At the SevenNet-l3i5 (machine-learned potential) level, LuLaC2 in R-3m (remark: without LO-TO splitting) shows a highest-frequency Γ mode without LO–TO splitting of 473 cm-1.
At the DFT (r2SCAN) level, In3GaAlP5 in R3m (on the lattice of In3GaAlAs5) (remark: without LO-TO splitting) shows a highest-frequency Γ mode without LO–TO splitting of 397 cm-1.
According to DFT (LDA), ZrPt4Sn in F-43m (remark: without LO-TO splitting) has a highest-frequency Γ mode without LO–TO splitting of 279 cm-1.
According to LDA+SOC, Rh2CuGa in Fm-3m (remark: without LO-TO splitting) has a highest-frequency Γ mode without LO–TO splitting of 243 cm-1.
According to DFT (r2SCAN), Na2AcYS4 in P2/m (at a pressure of 4.5 GPa) (remark: without LO-TO splitting) has a highest-frequency Γ mode without LO–TO splitting of 296 cm-1.
According to DFT (PBEsol), LaOsSi3 in I4mm (-1% biaxial strain in the (001) plane) (remark: without LO-TO splitting) has a highest-frequency Γ mode without LO–TO splitting of 410 cm-1.
According to r²SCAN+D3(BJ), ZrMoS4 in Pmmn (+1.2% [100] uniaxial strain) (remark: without LO-TO splitting) has a highest-frequency Γ mode without LO–TO splitting of 390 cm-1.
At the DFT (r2SCAN) level, hafnium dioxide (HfO2) in P42/nmc (under biaxial strain of -1.5% in the (110) plane) (remark: without LO-TO splitting) shows a highest-frequency Γ mode without LO–TO splitting of 700 cm-1. As measured, unstrained HfO2 (P21/c) has a highest zone-centre phonon of 773 cm⁻¹ (Raman scattering).
According to DFT (LDA), D022 TaNi3 (remark: without LO-TO splitting) has a highest-frequency Γ mode without LO–TO splitting of 269 cm-1.
At the DFT (PBEsol) level, PtAg5 in P-62m (remark: without LO-TO splitting) shows a highest-frequency Γ mode without LO–TO splitting of 183 cm-1.
At the DFT (r2SCAN) level, EuGe2-type barium silicide (remark: without LO-TO splitting) shows a highest-frequency Γ mode without LO–TO splitting of 402 cm-1. Experiment gives BaSi2 (orthorhombic, Pnma) a highest zone-centre phonon of 486 cm⁻¹ (film, Raman microscopy).
At the r²SCAN+D3(BJ)-ATM level, double perovskite Cs2NaScBr6 (remark: without LO-TO splitting) shows a highest-frequency Γ mode without LO–TO splitting of 245 cm-1.